First-principles data

r2SCAN+rVV10 gives Rb2Ca2Si3O9 [Pc] a G of 29 GPa and an elastic modulus (E) of 76 GPa.
PBEsol predicts that hexagonal PtSn (compare: elements) has a V_0 (PBEsol) of 20.03 Å³ per atom and a PBEsol formation enthalpy ΔH_f at 0 K of -0.587 eV per atom. Experimentally, it has a volume of 19.78 Å³/atom (diffraction) and a formation enthalpy of -117 kJ/mol (give or take 0.022, at 298 K, by direct calorimetry).
r2SCAN predicts that ScMg₂Pt(010) [Cmcm, No. 63] has an E_vac − E_F of 3.06 eV.
r2SCAN gives Zn₇TiTa₈O₂₈ [P1, No. 1] (remark: the magnetic order is undecided) a largest atomic magnetic moment of 0.88 Bohr magnetons, a μ_0M_s of 0.04 T and a magnetic energy difference ΔE = E_other − E_FM (lowest-energy other order) of 0.0 meV per magnetic atom.
r2SCAN gives BaPbF₆ [R-3m, No. 166] a heat of formation of -2.95 eV per atom.
r2SCAN predicts that Sc₃Ga [P6₃/mmc, No. 194] has an elongation of the Wulff shape of 1.06, a flatness of the equilibrium crystal habit of 1, an area-averaged γ of the equilibrium crystal shape (ECS) of 1.287 J/m², a 5 nm particle formation energy of -0.168 eV per atom and an equilibrium morphology sphericity of 0.96.
r2SCAN predicts that LaRuSn₂(112) [Cmcm, No. 63] has a surface energy γ of 0.88 J/m².
r2SCAN gives HfZr₂Mn₈Al(111) [Cm, No. 8] a surface energy γ of 1.98 J/m².